| Compound | Symmetry | System | Theory | Remark | Result | observed |
|---|---|---|---|---|---|---|
| cubic perovskite barium titanate | - | +2% [001] uniaxial strain | LDA | - | density 6.212 g/cm³; mean distance to the nearest neighbour 2.139 Å; shortest distance from Ba to its first shell of neighbours 2.781 Å; longest distance from Ba to its first shell of neighbours 2.816 Å; mean transverse strain -0.491 % | unstrained BaTiO3 (cubic, Pm-3m): density 6.017 g/cm³ (above 393 K) |
| NaK5S3 | P-62m | - | r2SCAN | - | density 1.782 g/cm³; mean distance to the nearest neighbour 2.959 Å; lattice constant a 8.585 Å; lattice constant c 4.594 Å; mean distance from the S site to its first shell of neighbours 2.609 Å | - |
| boron phosphate (BPO4) | I222 | - | PBE+D3(BJ) | - | density 2.504 g/cm³; mean distance to the nearest neighbour 1.518 Å; lattice constant a 4.226 Å; lattice constant b 4.532 Å; lattice constant c 7.323 Å; mean distance from the O site to its 2 nearest neighbours 1.539 Å | BPO4 (high-cristobalite type, I-4): density 2.802 g/cm³ (X-ray density) |
| body-centered cubic gold | - | - | PBEsol | doubtful | density 18.84 g/cm³; mean distance to the nearest neighbour 2.825 Å; mean distance from the Au site to its 8 nearest neighbours 2.825 Å | Au (fcc, Fm-3m): density 19.28 g/cm³ |
| NiO | Fm-3m | +2% biaxial strain in the (001) plane | PBEsol | not the ground state | density 7.006 g/cm³; mean distance to the nearest neighbour 2.014 Å; shortest distance from Ni to its first shell of neighbours 2.014 Å; longest distance from Ni to its first shell of neighbours 2.096 Å; strain normal to the (001) plane -2.007 % | unstrained NiO (Fm-3m): density 6.81 g/cm³ |
| Al2YGe2 | P-3m1 | - | PBEsol | - | density 4.686 g/cm³; mean distance to the nearest neighbour 2.621 Å; lattice constant a 4.247 Å; lattice constant c 6.536 Å; mean distance from the Y site to its 6 nearest neighbours 2.966 Å | a = 4.205, c = 6.699 Å (diffraction) |
| SnPbTe2 | R-3m | - | PBE | - | density 7.058 g/cm³; mean distance to the nearest neighbour 3.228 Å; lattice constant a 4.587 Å; lattice constant c 22.51 Å; mean distance from the Te site to its 6 nearest neighbours 3.246 Å | - |
| ZrSi3O8 | P-4m2 | - | r2SCAN | - | density 2.116 g/cm³; mean distance to the nearest neighbour 1.639 Å; lattice constant a 5.458 Å; lattice constant c 7.997 Å; mean distance from the Zr site to its 4 nearest neighbours 1.933 Å | - |
| moissanite-6H (silicon carbide) | - | starting from the P63mc structure | PBE | - | density 3.156 g/cm³; mean distance to the nearest neighbour 1.898 Å; lattice constant a 3.100 Å; lattice constant c 15.21 Å; shortest distance from Si to another atom 1.897 Å | density 3.2 g/cm³ (α (6H)), a = 3.073, c = 15.07 Å (α, 6H) |
| SbS2F | P4_2/mmc | - | PBEsol | - | density 3.075 g/cm³; mean distance to the nearest neighbour 2.391 Å; lattice constant a 4.721 Å; lattice constant c 9.928 Å; mean distance from the S site to its 2 nearest neighbours 2.421 Å | - |
| In5PAs2Sb2 | R3m | - | r2SCAN | - | density 5.427 g/cm³; mean distance to the nearest neighbour 2.671 Å; lattice constant a 4.418 Å; lattice constant c 54.21 Å; mean distance from the In site to its 4 nearest neighbours 2.710 Å | - |
| TiSnPb2O6 | Pmm2 | - | PBE | - | density 7.553 g/cm³; mean distance to the nearest neighbour 2.042 Å; lattice constant a 3.875 Å; lattice constant b 7.748 Å; lattice constant c 4.958 Å; mean distance from the Sn site to its 5 nearest neighbours 2.048 Å | - |
| CuO2 | Fd-3m | -1% biaxial strain in the (001) plane | PBE | - | density 4.446 g/cm³; mean distance to the nearest neighbour 1.920 Å; shortest distance from Cu to its first shell of neighbours 1.920 Å; longest distance from Cu to its first shell of neighbours 2.008 Å; strain normal to the (001) plane 2.730 % | - |
| alpha-Al2O3 | R-3c | at 7.5 GPa | PBEsol | - | density 4.070 g/cm³; mean distance to the nearest neighbour 1.844 Å; shortest distance from Al to another atom 1.844 Å | Al2O3 (corundum, R-3c) at ambient pressure: density 4 g/cm³ (ruby) |
| LaScRu2O6 | R3 | - | PBE | - | density 6.542 g/cm³; mean distance to the nearest neighbour 2.089 Å; lattice constant a 5.478 Å; lattice constant c 14.12 Å; mean distance from the Sc site to its 6 nearest neighbours 2.152 Å | - |
| Ga2InN3 | Immm | - | PBEsol | - | density 7.788 g/cm³; mean distance to the nearest neighbour 2.114 Å; lattice constant a 3.077 Å; lattice constant b 4.415 Å; lattice constant c 9.301 Å; mean distance from the Ga site to its 6 nearest neighbours 2.162 Å | - |
| Zn2CdPAs | P4mm | - | PBE | - | density 5.380 g/cm³; mean distance to the nearest neighbour 2.541 Å; lattice constant a 4.012 Å; lattice constant c 6.692 Å; mean distance from the Cd site to its 9 nearest neighbours 3.072 Å | - |
| Pt3NiSe4 | R3m | - | rev-vdW-DF2 | - | density 10.46 g/cm³; mean distance to the nearest neighbour 2.426 Å; lattice constant a 3.716 Å; lattice constant c 38.22 Å; mean distance from the Se site to its 3 nearest neighbours 2.426 Å | - |
| InNaCs2F6 | Fm-3m | - | PBE | - | density 4.612 g/cm³; mean distance to the nearest neighbour 2.370 Å; lattice constant a 9.067 Å; mean distance from the In site to its 6 nearest neighbours 2.125 Å | density 4.87 g/cm³ (K2NaCrF6 type, X-ray density), a = 8.905 Å (K2NaCrF6 type, Guinier powder X-ray diffraction) |
| SbBN2 | P-6m2 | - | rev-vdW-DF2 | - | density 4.255 g/cm³; mean distance to the nearest neighbour 1.925 Å; lattice constant a 3.334 Å; lattice constant c 6.511 Å; mean distance from the Sb site to its 3 nearest neighbours 1.925 Å | - |
| Ni2CoPd | P-6m2 | - | PBEsol | - | density 10.08 g/cm³; mean distance to the nearest neighbour 2.451 Å; lattice constant a 2.566 Å; lattice constant c 8.167 Å; mean distance from the Pd site to its 12 nearest neighbours 2.600 Å | - |
| VMgPCl | P4/mmm | - | PBE | - | density 3.314 g/cm³; mean distance to the nearest neighbour 2.558 Å; lattice constant a 3.725 Å; lattice constant c 5.115 Å; mean distance from the Cl site to its 6 nearest neighbours 2.609 Å | - |
| CdMg4S4Te | R3m | - | PBE | - | density 3.012 g/cm³; mean distance to the nearest neighbour 2.507 Å; lattice constant a 4.170 Å; lattice constant c 51.13 Å; mean distance from the Mg site to its 4 nearest neighbours 2.558 Å | - |
| HfSSe | C2/m | - | r2SCAN+D3(BJ) | - | density 6.689 g/cm³; mean distance to the nearest neighbour 2.582 Å; lattice constant a 13.69 Å; lattice constant b 3.688 Å; lattice constant c 6.385 Å; β of the conventional cell 116.9 ° | - |